* hexagonal HfZr₂B₆ (space group P6/mmm): r2SCAN meta-GGA basal-plane resistivity due to electron-phonon scattering at 300 K 4.906 μΩ·cm, c-axis electron-phonon resistivity at 300 K 5.914 μΩ·cm, electron-phonon coupling parameter 0.130, electronic mean free path ℓ at 300 K 45.72 nm
* cubic MnCo₂ (space group Fd3̄m): GGA-PBEsol (remark: without LO-TO splitting) highest Γ-point phonon frequency 440 cm-1
* trigonal Hf₂ZrS₃Te₃ (space group P3m1): r²SCAN+rVV10 wavenumber of the lowest-lying optical phonon at the Brillouin zone centre (negative if imaginary) 18.21 cm-1
* γ-Nb4N3 (space group I4/mmm): GGA-PBEsol basal-plane resistivity due to electron-phonon scattering at 300 K 27.41 μΩ·cm, c-axis electron-phonon resistivity at 300 K 27.20 μΩ·cm, electron-phonon coupling parameter 0.715, electronic mean free path ℓ at 300 K 3.873 nm; vs measured: NbN0.75 (alloy): resistivity = 109 μΩ cm (300 K)
* Rb2TlKH4 (space group Cmmm), on the lattice of CsRb2KH4: HSE06 hybrid DFT (remark: without LO-TO splitting) highest Γ-point phonon frequency 715 cm-1
* cubic AlN (space group Fm3̄m): r2SCAN meta-GGA mean atomic volume 8 Å^3/atom; vs measured: AlN (P63mc): volume = 10.43 Å³/atom (diffraction)
* cubic WRu₃ (space group Pm3̄m): N12 wavenumber of the lowest-lying optical phonon at the Brillouin zone centre (negative if imaginary) 104.6 cm-1
* tetragonal Y₄RuCo (space group I422), constrained to the Sc₄RuCo lattice: GGA-PBEsol wavenumber of the lowest-lying optical phonon at the Brillouin zone centre (negative if imaginary) 79.36 cm-1
* LuSc3N2O3 (space group Cm): SevenNet-l3i5 (machine-learned potential) bulk modulus B 127 GPa
* BaTa2F6 (space group P-31m): TM (remark: doubtful) CBM effective mass 0.30 m0
* tetragonal K₂CsOBr (space group P4/mmm): GGA-PBEsol bulk modulus B 20 GPa
* cubic Au₃NbTe₄ (space group P4̄3m), -3% (110) biaxial strain: r²SCAN0 computed direct band gap 2.480 eV
* tetragonal LaFeIrSi₂ (space group I4̄m2): HSE06 hybrid DFT computed electronic band gap 0.0 eV
* orthorhombic Cs₂Rb₂AuBr₃ (space group Cmmm): G0W0+BSE binding energy E_b of the lowest-energy direct exciton 1.651 eV, energy of the first bright exciton 4.458 eV, index of refraction at 589 nm (excitons included) 1.783
* rhombohedral LiRuP₂O₆ (space group R3): SevenNet-l3i5 (machine-learned potential) (remark: doubtful: it relaxed to a cell whose proportions differ from the given one's by over 8%) stiffness matrix element C11 33.93 GPa, stiffness matrix element C12 9.41 GPa, stiffness matrix element C13 0.64 GPa, stiffness matrix element C33 1.67 GPa, stiffness matrix element C44 0.09 GPa
* tetragonal Cd₂SnSiP₄ (space group I4̄), +1.2% (110) biaxial strain: PET-OMat-S (machine-learned potential) mean atomic volume 24 Å^3/atom
* La2ScInN (space group P4/mmm): optB88-vdW DOS near E_F (about ±0.4 eV) 0.831 states/eV per atom
* trigonal TaTiC (space group P31m): GGA-PBEsol bulk modulus B 233 GPa
* HfTi2Rh2NiAl3 (space group Amm2): r²SCAN+rVV10 DOS near E_F (about ±0.2 eV) 0.352 states/eV per atom
* tetragonal Rh₂AlB₂ (space group I4/mmm): GGA-PBEsol c-axis resistivity scaling figure of merit (ρ_0λ) 32.70 10⁻¹⁶ Ω m²
* tetragonal La₃Si₂N₃O₄ (space group I4̄m2): r²SCAN+D3(BJ)-ATM (remark: doubtful: it includes the strain energy of another functional's geometry) enthalpy of formation -2.5 eV atom⁻¹
* LaAuOSe (space group P4/nmm): MS1 computed direct band gap 0.679 eV
* InAl3P3As (space group Pmm2), at 4.5 GPa: r²SCAN+D4 mean atomic volume 21 Å^3/atom
* monoclinic Co₂PdPtNi₈ (space group C2/m): r²SCAN+rVV10 (remark: doubtful: the cells may be in different spin or electronic states, so their differences needn't come from the stated change) alloy formation enthalpy from the Cmmm parent compounds CoPdNi₄ and CoPtNi₄ -1.077 meV/atom